Computed values

RS-DDH predicts that orthorhombic Sb2Se3 (space group Pnma) has a computed band gap of 1.3 eV. When it is measured, the band gap is 1.2 eV (orthorhombic, 0 K, approximate).
vdW-DF-cx gives ZnSrGeS₄ (space group I-4) a computed band gap of 1.7 eV. When ZnSrGeS4 (orthorhombic, Fdd2) is measured, the band gap is 3.63 eV.
GW (G0W0@r2SCAN) predicts that ordered Sc₀.₂₅Ga₀.₅Al₀.₂₅N (space group Amm2) (uniaxial strain ε = +0.75% along [100]) has a computed band gap of 3.7 eV.
DFT-r2SCAN gives In3GaTeS3 (space group Pm) (+1% biaxial strain in the (001) plane) a computed band gap of 1.5 eV.
DD-r2SCANH predicts that wurtzite BeSe (space group P63mc) (+3% shear strain between [1-100] and [11-20]) has a computed band gap of 4.5 eV. In experiments on unstrained BeSe (adamantine, F-43m), the band gap is 4.3 eV (300 K).
DFT-PBEsol predicts that alpha-AlAgO₂ (under biaxial strain of -1.6% in the (0001) plane) has a computed band gap of 1.5 eV. Experimentally, unstrained AlAgO2 (3-layer polytype, R-3m) has a band gap of 3.2 eV (powder, diffuse reflectance).
DFT-HSE06 predicts that WSi₂ (space group P6₄22) (lattice parameters set to MnSi₂ values) has a computed band gap of 0.4 eV. In the lab, WSi2 (hexagonal, P6222) shows a band gap of 0.4 eV (film, from temperature dependence of resistivity, resistivity versus temperature).
SCAN+rVV10 gives TiMgO₃ (space group C2/m) a computed band gap of 3.9 eV. Experimentally, TiMgO3 (R-3) has a band gap of 3.7 eV (298 K).
DFT-HSE06 predicts that Cs₂KP (space group Fm-3m) has a computed band gap of 0.9 eV.
DFT-HSE06 gives AuCaH₃ (space group R3m) a computed band gap of 1.0 eV.
DFT-PBEsol predicts that ordered LiAl₀.₅Ga₀.₅S₁.₅Se₀.₅ (space group P1) has a computed band gap of 3.1 eV.
DFT-HSE06 gives PtCo₃GeSi₃ (space group R3) (lattice parameters set to Co₃NiGeSi₃ values) a computed band gap of 0.0 eV.
r2SCAN+D3(BJ) gives ZrRb₂Cl₆ (space group R-3) (biaxially strained by +3.6% in the (11-20) plane, cell otherwise fixed) (remark: doubtful: a control may not isolate what it is meant to, or may not be quite as described) a computed band gap of 4.0 eV.
HISS predicts that Ru₃Ta₂Lu (space group P4/mmm) has a computed band gap of 0.0 eV.
HISS predicts that Ba2Zn (space group C2/m) has a computed band gap of 0.0 eV.
DFT-HSE06 gives Bi₂Sn₂Mg (space group Cmc2₁) a computed band gap of 0.0 eV.